First-principles data

crystal & symmetry & experiment & functional & remark & result \\
\hline
LiMgPtIn & F-43m & - & r2SCAN & - & r2SCAN square-wire resistivity ρ (w = 8 nm, T = 300 K) 18.5 μΩ cm \\
SnP2S6 & R3 & - & HSE06 & - & volume per atom 26.0 Å3/atom \\
cubic Sn$_3$Y & - & - & r2SCAN & - & spectral bandwidth of optical hyperbolicity 0.00 eV; color coordinate L* 88; smallest principal value of ħω_p 7.66 eV; plasmonic quality factor −ε$_1$/ε$_2$ at 633 nm 0.73; R(633 nm) 73 % \\
orthorhombic Na$_2$Sb$_2$SrZn & Pmn2$_1$ & - & r2SCAN & - & volume per atom 28.9 Å3/atom \\
Y5S4 & R-3m & - & PBEsol, Reuss's bound at 300 K & - & PBEsol Reuss bulk modulus K$_R$ at 300 K 82 GPa \\
orthorhombic H$_2$LiP & Fddd & - & r2SCAN+rVV10 & - & theoretical density 1.21 g/cm³; energy above the lowest-energy combination of other phases 14 meV atom⁻¹; cohesive energy 2.75 eV per atom \\
SrZnAsF & P4/nmm & - & r2SCAN, of the electrons alone & - & birefringence magnitude 0.667; refractive index (RI) 2.614 \\
orthorhombic GaInS$_3$ & Cmc2$_1$ & GaInS3 (P61): band gap 2.73 eV (imaging spectroscopic ellipsometry) & DD-RSH-CAM with spin-orbit coupling & - & calculated energy gap 3.23 eV \\
orthorhombic InIr$_2$Y$_2$ & Immm & - & r2SCAN, for the best-conducting or the mean polarisation & above a zero of ε1 at 2.24 eV that is too damped to count & energy ħω_pl of the lowest plasma resonance (highest-conductivity or mean polarisation) 12.68 eV \\
hexagonal CIr$_3$Zr$_5$ & P6$_3$/mcm & - & a learned potential, Reuss's bound at 300 K, on a structure that the potential relaxed and DFT didn't & - & K$_R$ (300 K, MLIP) 180 GPa \\
LiZr2N3 & C2/m & - & r2SCAN & - & energy above the lowest-energy combination of other phases -31 meV atom⁻¹ \\
rhombohedral Ba$_4$N$_2$NaTl & R$\bar{3}$m & - & r2SCAN+rVV10 & - & formation enthalpy -0.51 eV per atom \\